wakefieldite (yttrium orthovanadate), -1.5% equibiaxial strain in (001) by r²SCAN -> mean atomic volume 13.0 Å^3/atom; vs experimental value: unstrained YVO4 (I41/amd): volume = 13.28 Å³/atom (diffraction)
RuDyAsO (P4/nmm, tetragonal) by r²SCAN -> mean atomic volume 16.5 Å^3/atom; vs experimental value: volume = 16.20 Å³/atom (295 K, diffraction)
ordered ReSTe0.25Se0.75 (R3m, rhombohedral) by HSE06 -> mean atomic volume 19.3 Å^3/atom
Al3AuY3Ge2 (P-62m, hexagonal) by optB88-vdW -> mean atomic volume 20.5 Å^3/atom
ordered Cd0.25Zn0.75Se0.5Te0.5 (Cm, monoclinic) by LDA -> mean atomic volume 26.4 Å^3/atom
KBrCl2 (P63/mmc, hexagonal) by PET-MAD-S 1.6 (machine-learned potential) -> mean atomic volume 40.1 Å^3/atom
CdCaSrS3 (C2/c, monoclinic) by MACE-MPA-0+D3(BJ) (machine-learned potential) -> mean atomic volume 23.1 Å^3/atom
ordered Sn0.2Ge0.8S0.2Se0.8 (R3m, rhombohedral) by r²SCAN (remark: doubtful: it relaxed to a cell whose proportions differ from the given one's by over 8%) -> mean atomic volume 24.2 Å^3/atom
ZnCuAgSiS4 (I-4, tetragonal) by HSE03+SOC -> mean atomic volume 19.7 Å^3/atom
CuIn2PSe2 (I-4m2), at 8 GPa by BLYP+SOC -> mean atomic volume 24.1 Å^3/atom
SnGe (P63mc), +0.5% uniaxial strain along [0001] by r²SCAN -> mean atomic volume 28.8 Å^3/atom
ZnScLa2 (P4mm, tetragonal) by HSE06 (remark: doubtful: it relaxed to a cell whose proportions differ from the given one's by over 8%) -> mean atomic volume 29.0 Å^3/atom